Formula & Symmetry & Theory & Bulk modulus [GPa] & expt. \\
\hline
WP & P-6m2 & DFT-PBEsol & 258 & - \\
HfPtSe$_{4}$ (hafnium platinum selenide) & P2/m & PBE+D3(BJ) & 39 & - \\
MgZnO$_{2}$ (magnesium zinc oxide) & P3m1 & DFT-PBEsol & 133 & - \\
B2 TiCo & - & PET-OMat-S (machine-learned potential) & 147 & bulk modulus = 154 GPa \\
Ga2B3N4P & Imm2 & PET-OMat-S+D3(BJ) (machine-learned potential) & 223 & - \\
HCrO2 & Pnma & DFT-PBE & 137 & HCrO2 (Pmn21): bulk modulus = 191 GPa (300 K, synchrotron X-ray diffraction to 6.2 GPa) \\
Ba$_{4}$HfSnZr$_{2}$O$_{12}$ & P4/mmm & MACE-MPA-0 (machine-learned potential) & 147 & - \\
IrCo$_{2}$NiGe$_{2}$ (iridium cobalt nickel germanide) & P$\bar{4}$m2 & SevenNet-l3i5 (machine-learned potential) & 172 & - \\